Formula & Symmetry & Case & Method & Remark & Result & observed \\
\hline
C₅H₃ClN₂O₂ & P1 & P = 6 GPa & HSE06+D3(BJ) & - & theoretical direct band gap 3.547 eV & - \\
ordered Cd₀.₅Hg₀.₅Te & Pmn2₁ & P = 1 GPa & HSE & - & theoretical direct band gap 0.719 eV & - \\
ZrTiO4 & Pmc21 & - & SCAN0 & - & theoretical direct band gap 5.808 eV & ZrTiO4 (alloy, Pbcn): band gap 3.65 eV (diffuse reflectance at room temperature) \\
ordered CdS₀.₂₅Te₀.₇₅ & Cm & - & HSE & - & theoretical direct band gap 1.249 eV & - \\
SnCu₂S₃ & Imm2 & - & HSE & doubtful & theoretical direct band gap 0.482 eV & - \\
Pb₄GeTe₅ & I4/mmm & keeping the Pb₄SnTe₅ lattice & DSH & - & theoretical direct band gap 1.001 eV & - \\
Al₃InAsP₃ & Amm2 & - & HISS+SOC & - & theoretical direct band gap 2.024 eV & - \\
MoSeTe & R3m & (0001) in-plane biaxial strain of +3%, no out-of-plane cell relaxation & HSE12 & - & theoretical direct band gap 1.550 eV & - \\
monoclinic Mo₂ZrO₈ & C2/c & -1% [100] uniaxial strain & vdW-DF-cx & - & theoretical direct band gap 2.939 eV & - \\
HgSnSrO₂Cl₂ & Cm & - & HSE & - & theoretical direct band gap 3.562 eV & - \\
Bi₂Ag₂SeTe₃ & C2/m & - & HISS & - & theoretical direct band gap 0.719 eV; reciprocal of the direction-averaged inverse hole effective mass 0.218 m_e & - \\
chalcopyrite GaAgS₂ & - & -1.5% [001] uniaxial strain & HSE & - & theoretical direct band gap 2.256 eV; elastic strain energy 0.521 meV per atom; uniaxial stress (+ tensile, − compressive) -0.506 GPa & unstrained GaAgS2 (chalcopyrite, I-42d): band gap 2.75 eV \\
PdSrF₆ & Fm3̄m & keeping the CaPdF₆ lattice & DD-RSH-CAM & - & theoretical direct band gap 9.255 eV & - \\
GaPt₂Zr₂Sb & I4̄2d & P = 2 GPa & LAK & - & theoretical direct band gap 1.442 eV & - \\
Cd₂BaK₂O₄ & C2/m & - & MS1 & - & theoretical direct band gap 1.837 eV & - \\
half-Heusler TiPdSn & F-43m & - & HSE & - & theoretical direct band gap 1.650 eV & - \\
Ge2CN4 & Aea2 & - & RS-DDH & - & theoretical direct band gap 6.256 eV & - \\
AlB₃AsSb₃ & Pmm2 & - & HSE & - & theoretical direct band gap 1.132 eV & - \\
Al₃Ga₂In₂As₇ & R3m & keeping the In₂Ga₂Al₃P₇ lattice & HSE & - & theoretical direct band gap 1.476 eV & - \\
CaSrRbO₆I & R3 & P = 10 GPa & HSE & - & theoretical direct band gap 5.819 eV & - \\
CdSiP₂ & I4̄2d & P = 1 GPa & evGW0@r2SCAN & - & theoretical direct band gap 1.910 eV & CdSiP2 (chalcopyrite, I-42d) at ambient pressure: smallest direct gap 2.71 eV (90 K, thermoreflectance) \\
1T-SnSSe & - & +2% [112̄0] uniaxial strain & HSE06+D3(BJ) & - & theoretical direct band gap 2.106 eV & - \\
KN3 & R-3m & - & evGW0@r2SCAN & - & theoretical direct band gap 7.708 eV & - \\
Ga₇PSb₆ & I4̄m2 & keeping the Al₇PSb₆ lattice & r2SCAN+SOC & doubtful: the gap is so narrow that the bands may be crossed or inverted & theoretical direct band gap 0.097 eV & - \\
beta-NaFeO2-type ZnGeN₂ & - & +2.25% biaxial strain parallel to (001) & r²SCAN & - & theoretical direct band gap 2.102 eV & unstrained ZnGeN2 (beta-NaFeO2-type orthorhombic, Pna21): band gap 3.4 eV (powder, UV-vis diffuse reflectance) \\
CdPb₄STe₄ & R3̄m & P = 2 GPa & HSE & - & theoretical direct band gap 1.012 eV & - \\
CaRb₂Cl₂I₂ & I4/mmm & P = 1.5 GPa & HSE & - & theoretical direct band gap 5.420 eV & - \\
Ga2AlN3 & P3m1 & +1.5% uniaxial strain along [0001] & DD-RSH-CAM & - & theoretical direct band gap 3.988 eV & Ga2AlN3 (alloy, P63mc): band gap 4.09 eV (film, photoluminescence peak) \\
Mg₃BN₃ & P4/mmm & - & r2SCAN0 & - & theoretical direct band gap 2.533 eV & - \\
Bi₃S₃O₂ & I4/mmm & - & HSEsol & - & theoretical direct band gap 0.772 eV & - \\
Zn₄BeSeTe₄ & Imm2 & -1.5% biaxial strain parallel to (001) & DD-r2SCANH+SOC & - & theoretical direct band gap 2.466 eV & - \\
BiScS₂ & P1 & - & MGGAC & - & theoretical direct band gap 1.050 eV & - \\